Compound; Space group; System; Theory; Remark; Result; observed
S1 Se1 Si1; P3m1, trigonal; +1.5% shear strain between [1-100] and [0001]; LDA; -; theoretical Eg 0.49 eV; -
Mg3P2; Pn-3m; -; PET-OMat-S (machine-learned potential); -; formation enthalpy -0.49 eV per atom; Mg3P2 (cubic, Ia-3): formation enthalpy -466 kJ/mol
1T-SnSSe; -; -; PBE+D3(BJ); -; formation enthalpy -0.45 eV per atom; -
Mg1 Sn2 Te4 Zn1; Pm, monoclinic; at 3 GPa; PET-OMat-S (machine-learned potential); -; V/N 31.2 A^3/atom; -
silicon(IV) oxide; P6_222, hexagonal; -; PBE; -; theoretical minimum direct energy gap 5.729 eV; SiO2 (P42/mnm): optical gap 8.75 eV (single crystal, 290 K, optical absorption threshold)
ordered Sn0.5Ge0.5O2; Pmn2_1, orthorhombic; -; LDA; -; theoretical Eg 0.92 eV; -
Hf3 P2 S3; P-62m, hexagonal; -; PET-MAD-S 1.6 (machine-learned potential); -; formation enthalpy -1.32 eV per atom; -
Al7 Cu1 Nb2 Ta1; Cm, monoclinic; -; PBEsol; -; V/N 15.6 A^3/atom; -
ordered Ta0.5Nb0.5N; P-6m2, hexagonal; -; PET-OMat-S (machine-learned potential); -; "Voigt–Reuss–Hill shear modulus 177.0 GPa; Young's modulus (Voigt–Reuss–Hill average) 452.2 GPa; single-crystal elastic constant C11 564.5 GPa; single-crystal elastic constant C12 239.9 GPa; single-crystal elastic constant C13 206.1 GPa; single-crystal elastic constant C33 609.2 GPa"; -
C2 V1 W1; Pmm2, orthorhombic; -; PET-MAD-S 1.6 (machine-learned potential); -; "Voigt–Reuss–Hill shear modulus 227.7 GPa; Young's modulus (Voigt–Reuss–Hill average) 535.6 GPa"; -
Ca1 Mo1 O6 Ti1; P312, trigonal; -; PET-MAD-S 1.6 (machine-learned potential); -; compression modulus 110 GPa; -
Ga1 In3 S1 Se3; P3m1, trigonal; +1.5% biaxial strain in the (0001) plane; PBE+D3(BJ); without LO-TO splitting; highest optical phonon frequency at Γ 265 cm⁻¹; -
Cr1 Ni2 O8 P2; P2_1/c, monoclinic; -; PBE+U; -; V/N 11.6 A^3/atom; -
Li2 O6 Ta1 V1; P4/m, tetragonal; -; GW (G0W0 from PBE); -; theoretical minimum direct energy gap 1.839 eV; -
simple cubic elemental bismuth; -; -; LDA; -; V/N 32.6 A^3/atom; Bi (R-3m): volume 35.39 Å³/atom (diffraction)
K3 Na1 O6 W2; P-3, trigonal; -; r2SCAN; -; V/N 20.4 A^3/atom; -
KLiTa2O6; R32; at 4.5 GPa; HSE06@PBE; -; theoretical minimum direct energy gap 4.519 eV; -
Mn3 Os1 Si3; Pnma, orthorhombic; -; PBE; -; "lattice parameter along the a axis 10.67 angstrom; lattice parameter b 3.622 angstrom; lattice constant c 9.839 angstrom"; -
Ga3 In1 P3 Sb1; Pmm2, orthorhombic; -1.2% uniaxial strain along [100]; PBE; -; V/N 24.0 A^3/atom; -
C1 N1 Nb1 W1; P3m1, trigonal; -; PBE; -; V/N 10.8 A^3/atom; -
Ca1 Hg1 Se3 Sn1; P-6, hexagonal; -; LDA; -; theoretical minimum direct energy gap 0.995 eV; -
Cl1 Li4 N1; R-3m, rhombohedral; -3% biaxial strain in the (0001) plane; WC; -; theoretical minimum direct energy gap 1.983 eV; -
Co3 Mo1 Pt3 Ti1; P-4m2, tetragonal; on the lattice of TiMoRu3Co3; revTPSS; -; "electronic density of states near the Fermi level (within about 0.2 eV) 0.677 states/eV per atom; spin polarisation in the vicinity of the Fermi level -14.37 %; largest local magnetic moment (spin contribution) 0.828 μ_B"; -
BaCaW2O8; I-4; at 5 GPa; r2SCAN; -; V/N 14.1 A^3/atom; -